Simulation summary

GLLB-SC predicts that InSc3N4 (Pmm2) ((001) in-plane biaxial strain of +2%) has a calculated band gap of 2.56 eV.
PBE+U gives Na2CoSi2O6 (Fdd2) a volume of 13.4 Å³ per atom.
PBEsol gives KTlCl2 (P-3m1) (with the lattice vectors of KTlBr2) a mean distance to the nearest neighbour of 3.269 Å and a mean distance from the Cl site to its 6 nearest neighbours of 3.277 Å.
HSE06 predicts that a sheet of WMoO6 (+1.5% in-plane biaxial strain) has a calculated smallest direct gap of 1.739 eV.
In the lab, PbTiO3 (P4mm) shows a volume of 12.67 Å³/atom (158 K, diffraction). MACE-MPA-0 (machine-learned potential) gives cubic PbTiO3 a volume of 12.6 Å³ per atom.
PBE predicts that Mg4CrZn9 (C2/m) has a magnetic moment of 0.00 μB per atom.
r2SCAN gives WGeO4 (R-3m) a calculated band gap of 2.51 eV.
PET-OMat-S (machine-learned potential) gives Co2ZrSi6 (P-3m1) an elastic constant C44 of 86.10 GPa.
Measurements on TiO2 (phase not stated) find a band gap of 3.05 eV (above 800 K). HSE06 predicts that TiO2 (Fd-3m) has a calculated band gap of 4.92 eV.
r2SCAN predicts that TiTa2Si6 (C222) (-3% [010] uniaxial strain) has a volume of 14.0 Å³ per atom.
PET-OMat-S (machine-learned potential) gives Mn6IrPtN2 (P4/mmm) a shear modulus (Hill average) of 59.22 GPa, a Young's modulus (Hill average) of 145.6 GPa, an elastic constant C11 of 153.6 GPa, an elastic constant C12 of 62.18 GPa, an elastic constant C13 of 48.01 GPa and an elastic constant C33 of 183.1 GPa.
PET-MAD-S 1.6 (machine-learned potential) gives Rb2SnAs2 (Ibam) a formation energy of -0.55 eV per atom.
Measurements on unstrained CuCl2 (monoclinic layered, C2/m) find an ordered moment of 0.5 μB (for Cu, 2 K, neutron powder diffraction). LDA gives CuCl2 (Pnnm) (-1% biaxial strain in the (010) plane) a density of states within about 0.2 eV of the Fermi level of 0.959 states/eV per atom and a largest spin moment on one atom of 0.000 μB.
PBE gives K2CuBiBr6 (Fm-3m) (under an applied pressure of 2 GPa) a volume of 31.6 Å³ per atom.
Experimentally, AlAs (F-43m) has a volume of 22.67 Å³/atom (diffraction). PBE gives wurtzite AlAs a volume of 23.6 Å³ per atom.
MACE-MPA-0 (machine-learned potential) predicts that Lu2GaAlS5O (Cm) has a formation energy of -1.60 eV per atom.
When CuCl (F-43m) is measured, the formation enthalpy is -31.4 kcal/mol (298 K). PBEsol predicts that wurtzite CuCl (P63mc) has a formation energy of -0.41 eV per atom.
HSE06@PBE gives Pb2BiNbO6 (Pmm2) a calculated band gap of 2.32 eV.
HSE06@PBE predicts that WMoSeTe3 (P3m1) ((0001) plane strained biaxially by -3%, remaining dimensions unchanged) has a calculated band gap of 1.00 eV.
GFN1-xTB (tight binding) predicts that In6PAs5 (P3m1) (+2.4% biaxial strain in the (0001) plane) has a volume of 28.5 Å³ per atom.
When K3Ni2F7 (I4/mmm) is measured, a = 4.015, c = 21.073 Å (Sr3Ti2O7 type). PBE+U gives K3Ni2F7 (I4/mmm) a lattice constant a of 4.065 Å and a lattice constant c of 21.32 Å.
In experiments on B6P (R-3m), the band gap is 3.3 eV (300 K, indirect). HSE06@PBE gives B6P (R-3m) a calculated band gap of 3.22 eV.
PET-OMat-S (machine-learned potential) gives CdHgS2 (P3m1) an elastic constant C44 of 14.32 GPa, a Poisson's ratio (Hill average) of 0.356, a longitudinal speed of sound in a polycrystal of 3.526 km/s, a transverse speed of sound in a polycrystal of 1.669 km/s and an elastic Debye temperature of 187.3 K.
PET-MAD-S 1.6 (machine-learned potential) predicts that Ag6ZnSn (Pmm2) (at 5 GPa) has a volume of 16.7 Å³ per atom.